First-principles data

GGA-PBEsol predicts that intermetallic TaAg3 (#187) has a resistivity times mean free path, ρλ (in the basal plane) of 8.473 10⁻¹⁶ Ω m².

GGA-PBEsol gives scandium rubidium copper oxide (Sc3Rb2CuO6) (#12) (remark: doubtful: it relaxed to a cell whose proportions differ from the given one's by over 8%) an energy of formation of -2.53 eV/atom.

HSE06 hybrid DFT gives HAlO2 (#160) a calculated smallest direct gap of 8.036 eV.

r2SCAN+rVV10 predicts that GeGaAsSe (#156) (fixed GeGaAsS cell) has a calculated smallest direct gap of 1.065 eV.

r2SCAN meta-GGA predicts that BeZnSe2 (P-4m2) (+2% uniaxial strain along [001], other dimensions held) has a mean distance to the nearest neighbour of 2.325 Å, a shortest distance from Zn to its first shell of neighbours of 2.446 Å and a longest distance from Zn to its first shell of neighbours of 2.446 Å.

GGA-PBEsol predicts that silver cadmium aluminum selenide (AgCd2AlSe4) (#121) has an elastic Debye temperature of 200.0 K.

r2SCAN meta-GGA gives magnesium cadmium manganese telluride (MgCdMn4Te6) (#156) (remark: not the ground state) a lowest optical phonon at the zone centre (negative if imaginary) of 20.02 cm⁻¹.

GGA-PBEsol gives intermetallic MoWNi8 (#83) a longitudinal speed of sound in a polycrystal of 5.976 km/s, a transverse speed of sound in a polycrystal of 3.052 km/s and an elastic Debye temperature of 454.4 K.

GGA-PBEsol predicts that cadmium mercury zinc selenide (Cd3HgZn2Se6) (#156) has a volume of 26.2 Å³/atom.

SevenNet-0 (machine-learned potential) gives Ba3Sr3As2PBr3 (#8) (biaxial ε∥ = +1.2%, (010) plane) an energy relative to the unstrained cell of 1.372 meV/atom and a mean in-plane stress, positive in tension of 0.491 GPa.

PET-OMat-S+D3(BJ) (machine-learned potential) gives SeO2 (Fdd2) (remark: doubtful: it relaxed to a cell whose proportions differ from the given one's by over 8%) a volume of 14.1 Å³/atom. Experimentally, SeO2 (P42/mbc) has a volume of 14.75 Å³/atom (286 K, diffraction).

HISS predicts that intermetallic Hf3Pb (#221) has a lowest optical phonon at the zone centre (negative if imaginary) of 94.48 cm⁻¹.

GGA-PBEsol gives 2H delafossite YCuO2 (under 2.5 GPa pressure) a calculated smallest direct gap of 2.787 eV.

HSE06 hybrid DFT predicts that Sr2Au2AsPO8 (#38) has a transverse speed of sound in a polycrystal of 2.204 km/s and an elastic Debye temperature of 299.9 K.

GGA-PBEsol gives intermetallic Ti2W2Ru (#139) a volume of 15.0 Å³/atom.

GGA-PBEsol predicts that Ca2PI (#160) has an energy of formation of -1.47 eV/atom.

BEEF-vdW predicts that yttrium copper silicide (YCuSi) (#63) has a volume of 18.7 Å³/atom. Measurements on YCuSi (P63/mmc) find a volume of 18.49 Å³/atom (diffraction).

PET-MAD-S 1.6 (machine-learned potential) predicts that Zn4Se3Te (#8) has a volume of 24.2 Å³/atom.

PET-OMat-S (machine-learned potential) predicts that BaZnSn (C2/m) has an energy of formation of -0.48 eV/atom.

GGA-PBEsol predicts that intermetallic Ag6InSn (#187) has a bulk modulus of 103 GPa.

optB88-vdW gives Mo2SiGe (#38) a volume of 15.4 Å³/atom.

HSE06 hybrid DFT gives LaSe2 (Immm) (+2.25% biaxial strain in the (010) plane) a calculated smallest direct gap of 2.048 eV, an energy relative to the unstrained cell of 7.410 meV/atom and a mean in-plane stress, positive in tension of 1.723 GPa.

GGA-PBEsol predicts that intermetallic W2Mo (#69) has a volume of 15.6 Å³/atom.

MACE-MPA-0 (machine-learned potential) predicts that Ag2GeTe2Se (#36) (fixed Ag2GeTe2S cell) has a lowest optical phonon at the zone centre (negative if imaginary) of 17.74 cm⁻¹.

rVV10 predicts that tin hafnium fluoride (Sn2HfF8) (#12) has a hole mass (harmonic mean over directions) of 1.076 m_e.

HSE06 hybrid DFT gives intermetallic Sc2FeRuIn2 (#38) a volume of 17.7 Å³/atom.

PET-OMat-S (machine-learned potential) predicts that intermetallic BaNiGa (#187) has a volume of 25.6 Å³/atom.

GGA-PBEsol predicts that Ba3SrZn2Bi2Sb2 (#6) (remark: without LO-TO splitting) has a top optical phonon of 186 cm-1.

r2SCAN meta-GGA predicts that InGa2NAs2 (#8) has a transverse speed of sound in a polycrystal of 2.832 km/s and an elastic Debye temperature of 346.0 K.

rVV10 predicts that nickel copper sulfide (NiCuS2) (#115) has a density of states within about 0.4 eV of the Fermi level of 1.060 states/eV per atom, a shear modulus (Hill average) of 13.00 GPa, a Young's modulus (Hill average) of 34.81 GPa, an elastic constant C11 of 76.57 GPa, an elastic constant C12 of 29.17 GPa and an elastic constant C13 of 22.04 GPa.

HSE06 hybrid DFT predicts that hafnium zirconium molybdenum silicide (HfZrMo2Si2) (#8) has a calculated band gap of 0.00 eV.

r2SCAN meta-GGA predicts that barium magnesium zinc selenide (Ba6MgZnSe8) (#155) has a hole mass (harmonic mean over directions) of 0.632 m_e.